Computed values

crystal  space group  case  measured  theory  remark  result
hafnium zirconium titanium nitride (HfZr₂TiN₄)  Cmme  -  -  DFT-PBEsol  -  density 8.674 g/cc; average nearest-neighbour interatomic distance 2.207 Å; cell length a 6.319 Å; b lattice parameter 8.933 Å; lattice parameter c 6.305 Å
Cd₃ZnS₃Se  Pm  [010] axis strained uniaxially by +0.75%  -  Stillinger-Weber (force field)  -  cell volume per atom 24 Å^3/atom
strontium tin oxide (SrSnO₃)  P4/mbm  -  SrSnO3 (Pnma): optical gap = 3.88 eV (298 K, direct allowed transition, undoped, UV-visible absorption)  DFT-PBE  -  calculated E_gap 1.8 eV
ordered W₀.₃₇₅Mo₀.₆₂₅N  Cm  [001] axis strained uniaxially by +0.5%  -  DFT-PBE  -  cell length a 9.929 Å; b lattice parameter 5.737 Å; lattice parameter c 5.736 Å; density 11.62 g/cc; average nearest-neighbour interatomic distance 2.167 Å; shortest Mo nearest-neighbour distance 2.151 Å
Pd3Bi2Se2  C2/m  -  -  PET-OMat-S (machine-learned potential)  -  cell volume per atom 22 Å^3/atom
ordered Sn₀.₂₅Si₀.₇₅O₂  Fmm2  -  -  PBE+D3(BJ)  doubtful: it includes the strain energy of another functional's geometry  formation enthalpy -2.3 eV atom⁻¹
AlB₃N₄  C2/m  +1% isotropic strain within the (001) plane  -  AM05  -  electron band mass 0.80 m_e
Cs2PtC2  P-3m1  -0.75% biaxial strain in the (10-10) plane  -  DFT-PBE  doubtful  mh* (harmonic average over directions) 0.361 m_e
Li-Pd-In compound Li₂PdIn  F4̄3m  [111] axis strained uniaxially by +1.5%  -  PET-MAD-S 1.6 (machine-learned potential)  -  cell volume per atom 16 Å^3/atom
InBP2  P-4m2  +1% biaxial strain in the (001) plane  -  DFT (LDA)  doubtful: the gap is so narrow that the bands may be crossed or inverted  calculated E_gap 0.1 eV
Hf2ZrS4Se2  -  sheet, +3.2% uniaxial strain along a shortest lattice vector, other dimensions held  -  DFT-PBEsol  -  EA 5.1 eV
Al₃AsSb₂  Imm2  (001) in-plane biaxial strain of +2.4%, no out-of-plane cell relaxation  -  PET-OMat-S (machine-learned potential)  -  strain energy 11.68 meV atom⁻¹; average in-plane normal stress (+ tensile, − compressive) 2.648 GPa
Tl-Bi compound TlBi₂  P6/mmm  -  Debye temperature = 104 K (hexagonal AlB2-type, ceramic, calorimetric, relaxation calorimetry)  DFT (LDA)  -  θD from elastic constants 113.6 K
magnesium zinc tin oxide (MgZnSn₂O₆)  R3  -  -  rigid-ion Morse (force field)  -  incompressibility 149 GPa
tantalum vanadium carbide (Ta₂VC₃)  P3̄m1  [0001] axis strained uniaxially by -2.4%  -  DFT-PBE  -  mean lateral strain ε_lat 0.672 %
inverse spinel Zn₂SnO₄  Imma  -  -  DFT-PBE  -  calculated minimum direct band gap 0.872 eV
LiCd₅O₃F₅  R3m  +1% isotropic strain within the (0001) plane  -  DFT-PBEsol  -  electron band mass 0.25 m_e
HfSi₇C₈  P3m1  -  -  GFN1-xTB (tight binding)  -  electron band mass 4.97 m_e
CaCdMn2Bi4  Pmm2  -  -  MACE-MPA-0 (machine-learned potential)  without LO-TO splitting  highest phonon wavenumber at q = 0 (without LO–TO splitting) 159 cm^-1
ordered Ta₀.₅Nb₀.₅P  Imm2  [010], [100] shear strain component = +3%  -  DFT-PBE  -  strain energy 8.513 meV atom⁻¹; shear stress component 5.694 GPa
hafnium bromide (HfBr₄)  P4̄3m  -  -  PET-OMat-S+D3(BJ) (machine-learned potential)  -  cell volume per atom 37 Å^3/atom
Ti3IrSi4  Pm  -  -  LAK  -  D(E) averaged from about 0.2 eV below to about 0.2 eV above EF 0.467 states/eV per atom
polar orthorhombic HfO₂  Pca2₁  -  HfO2 (P21/c): volume = 11.53 Å³/atom (diffraction)  optB88-vdW  -  cell volume per atom 11 Å^3/atom
magnesium zinc telluride (MgZn₂Te₃)  Imm2  +3% isotropic strain within the (001) plane  -  DFT-r2SCAN  -  maximum distance from Mg to its first-shell neighbors 2.822 Å; relative change in the (001) interplanar spacing -3.573 %